DFT results

- CdHgTe2 [I-42d]: GGA-PBEsol (remark: without LO-TO splitting) top optical phonon 151 cm-1
- NbTiGe [I4/mmm, tetragonal], in the unit cell of HfTiGe: HSE06 hybrid DFT (remark: without LO-TO splitting) top optical phonon 351 cm-1
- ordered Cd₀.₅Zn₀.₅Se₀.₅Te₀.₅ [Pmm2, orthorhombic]: r2SCAN meta-GGA (remark: without LO-TO splitting) top optical phonon 180 cm-1
- Ca₃BiBrCl₂ [P4/mmm, tetragonal]: GGA-PBEsol (remark: without LO-TO splitting) top optical phonon 258 cm-1
- YSi2 [P6/mmm]: GGA-PBEsol (remark: without LO-TO splitting) top optical phonon 417 cm-1
- TaSeS [P2/m]: rVV10 (remark: without LO-TO splitting) top optical phonon 334 cm-1
- Sc₂ZnGeN₄ [I-4, tetragonal], under biaxial strain of +1.6% in the (110) plane: GGA-PBEsol (remark: without LO-TO splitting) top optical phonon 671 cm-1
- VF₅ (vanadium pentafluoride) [Cc, monoclinic], 0.5 GPa: rVV10 (remark: without LO-TO splitting) top optical phonon 798 cm-1
- Ir₂PdGa₃ [P4/mmm, tetragonal], under +3% shear between [100] and [001]: r2SCAN meta-GGA (remark: without LO-TO splitting) top optical phonon 248 cm-1
- Pt₆GaSb [Fm-3m, cubic]: GGA-PBEsol (remark: without LO-TO splitting) top optical phonon 197 cm-1
- BeS (beryllium sulfide) [P4₂/mnm, tetragonal]: r2SCAN meta-GGA (remark: without LO-TO splitting) top optical phonon 616 cm-1
- cubic spinel zinc gallate: HSE06 hybrid DFT (remark: without LO-TO splitting) top optical phonon 716 cm-1; vs experimental value: highest zone-centre phonon = 706 cm⁻¹ (powder, Raman)
- Sc2AlN3 [I4/mmm], +1.5% uniaxial strain along [001]: GGA-PBEsol (remark: without LO-TO splitting) top optical phonon 686 cm-1
- ordered Hf₀.₅Zr₀.₅S₁.₅Te₀.₅ [P3m1, trigonal], under biaxial strain of -0.75% in the (0001) plane: rVV10 (remark: without LO-TO splitting) top optical phonon 321 cm-1
- In₃P₂ [P-3m1, trigonal]: r2SCAN meta-GGA (remark: without LO-TO splitting) top optical phonon 220 cm-1
- Zn4SSe3 [I-42m], +2% uniaxial strain along [001]: r2SCAN meta-GGA (remark: without LO-TO splitting) top optical phonon 293 cm-1
- Ba₂Ir₂RhAuB₄ [C222, orthorhombic]: HSE06 hybrid DFT (remark: without LO-TO splitting) top optical phonon 660 cm-1
- Mn₅Fe [P-62m, hexagonal]: r2SCAN meta-GGA (remark: without LO-TO splitting) top optical phonon 292 cm-1
- B2 PdIn, under uniaxial strain of +1.6% in the [110] direction: SevenNet-l3i5 (machine-learned potential) (remark: without LO-TO splitting) top optical phonon 128 cm-1
- Ir₂Cu₂Pt [C2/m, monoclinic]: GGA-PBEsol (remark: doubtful: it relaxed to a cell whose proportions differ from the given one's by over 8%; without LO-TO splitting) top optical phonon 247 cm-1
- L12 VPt₃, under uniaxial strain of -2% in the [111] direction: GGA-PBEsol (remark: without LO-TO splitting) top optical phonon 203 cm-1
- Y₂Sc₂AlN₅ [Immm, orthorhombic]: PET-OMat-S (machine-learned potential) (remark: without LO-TO splitting) top optical phonon 657 cm-1
- SrCuO2 [Cmcm], -2% biaxial strain in the (010) plane: r2SCAN meta-GGA (remark: without LO-TO splitting) top optical phonon 614 cm-1; vs experimental value: unstrained SrCuO2 (Cmcm): highest zone-centre phonon = 580 cm⁻¹ (single crystal, polarized far-infrared reflectivity fit)
- ordered W₀.₇₅Mo₀.₂₅S₀.₇₅Se₁.₂₅ [P3m1, trigonal], under biaxial strain of -2% in the (0001) plane: r2SCAN+D3(BJ) (remark: without LO-TO splitting) top optical phonon 430 cm-1
- NiZnGe [Imma, orthorhombic]: GGA-PBEsol (remark: without LO-TO splitting) top optical phonon 311 cm-1
- KAuBr₂ [P6₃/mmc, hexagonal]: GGA-PBEsol (remark: without LO-TO splitting) top optical phonon 259 cm-1
- ZrMoCN [P31m, trigonal]: PET-OMAD-S (machine-learned potential) (remark: without LO-TO splitting) top optical phonon 786 cm-1
- PbCdSnS3 [P3m1]: vdW-DF3-opt1 (remark: without LO-TO splitting) top optical phonon 243 cm-1
- RaNiBr₆ [R-3m, rhombohedral]: SOGGA (remark: without LO-TO splitting) top optical phonon 258 cm-1
- Ba₂AlTaO₆ (barium aluminum tantalate) [Fm-3m, cubic]: DFT-LDA (remark: without LO-TO splitting) top optical phonon 793 cm-1
- trirutile MgBi₂O₆, under biaxial strain of +1% in the (001) plane: BEEF-vdW (remark: without LO-TO splitting) top optical phonon 591 cm-1
- SrAl₂S₄ (strontium thioaluminate) [I422, tetragonal], under biaxial strain of -0.8% in the (110) plane: GGA-PBEsol (remark: without LO-TO splitting) top optical phonon 512 cm-1